First-principles data

Q: What does MACE-MPA-0 (machine-learned potential) give for BaSr2SnC [P4/mmm] (remark: doubtful: it relaxed to a cell whose proportions differ from the given one's by over 8%)?
A: The atomic volume is 34 Å3/atom.

Q: What does DFT (PBEsol) give for MoCu2Al [P4/mmm]?
A: The atomic volume is 13 Å3/atom.

Task: estimate the SevenNet-l3i5 (machine-learned potential) result for HfCo4Pt [F-43m].
Answer: atomic volume 13 Å3/atom

Q: What does r2SCAN meta-GGA give for hexagonal Ga2S3 [P61] (-1% biaxial strain in the (0001) plane)?
A: The atomic volume is 22 Å3/atom.
Experiment gives unstrained Ga2S3 (Cc) a volume of 21.34 Å³/atom (294 K, diffraction).